Ba2AgIrS4 in Amm2, 2 + 2 superlattice / r²SCAN / formation energy per atom: -1.27 eV/atom
ordered Sr0.5Ca0.5MoO4 in P-1, 2/2 SL / r2SCAN+rVV10 / hole effective mass (harmonic mean over directions): 2.371 m₀
UCo4Sn in F-43m / OFR2 / formation energy per atom: -0.07 eV/atom
RhCaO in P42/mmc / PBEsol / average volume per atom: 15.3 Å^3/atom
PbSnHf in Amm2, 1/1 SL / PBEsol / formation energy per atom: -0.11 eV/atom
AgLaPd2Al2 in P-3m1 / SevenNet-l3i5 (machine-learned potential) / second-order elastic constant C44: 17.34 GPa / frequency of the highest optical mode at Γ in the computed cell: 262.8 cm-1 / VRH Poisson's ratio: 0.392 / isotropic aggregate VP: 4.199 km/s / polycrystalline transverse sound velocity: 1.771 km/s / Debye temperature ΘD from the average sound velocity: 220.7 K
AlIrFeHf in F-43m / RPA@r2SCAN / formation energy per atom: -0.76 eV/atom
GeSc2S2Te2 in Imm2 / r²SCAN / formation energy per atom: -1.17 eV/atom
Ru2SiGe in Fm-3m, 1 + 1 superlattice / LDA / average volume per atom: 12.7 Å^3/atom
PtPdYb2Sb2 in Pmn21, 2/2 SL / MGGAC / DOS within ~0.4 eV of EF: 0.650 states/eV per atom
Cd4Mg2S4TeSe in Cm / r²SCAN / formation energy per atom: -0.97 eV/atom
GaNiPdHf in F-43m / OFR2 / average volume per atom: 14.7 Å^3/atom
Zr3SiB in Cmcm / r2SCAN-L / DOS within ~0.4 eV of EF: 0.769 states/eV per atom
Hf2HgN in P63/mmc / PBEsol / DOS within ~0.4 eV of EF: 0.355 states/eV per atom
ZrS in P63/mmc / PBEsol / DOS within ~0.4 eV of EF: 0.380 states/eV per atom
PbSiGe6C2 in Imm2, 1 + 1 superlattice / SevenNet-l3i5 (machine-learned potential) / frequency of the highest optical mode at Γ in the computed cell: 561.4 cm-1
Au2Zn3Cu3 in Pmmn, 2 + 2 superlattice / PBEsol / formation energy per atom: -0.13 eV/atom
ordered Mg2Zn0.5Hg0.5As2 in P3m1, 1/1 SL / PBEsol / second-order elastic constant C44: 23.30 GPa / median ħω of optical transitions: 2.808 eV / VRH Poisson's ratio: 0.309 / isotropic aggregate VP: 4.230 km/s / polycrystalline transverse sound velocity: 2.223 km/s / Debye temperature ΘD from the average sound velocity: 269.9 K
ordered Ba0.5Sr0.5Mg0.5Zn0.5Si in Pmm2, 1/1 SL / r²SCAN / reflectance at 589 nm: 50.56 % / 589 nm extinction coefficient: 2.384 / 193 nm refractive index: 0.751 / 193 nm extinction coefficient: 1.818
HfCo2Si2 in I4/mmm / MACE-MPA-0 (machine-learned potential) / average volume per atom: 13.5 Å^3/atom
Ga2HgAgO4 in P-6m2 / rMGGAC / DOS within ~0.4 eV of EF: 0.255 states/eV per atom
GaMgYLa in P4mm / revTPSS / DOS within ~0.4 eV of EF: 0.814 states/eV per atom
YS2 in Immm / revTPSS / formation energy per atom: -1.83 eV/atom
β-Co / PBEsol / average volume per atom: 10.4 Å^3/atom [measured: volume = 11.13 Å³/atom (291 K, diffraction)]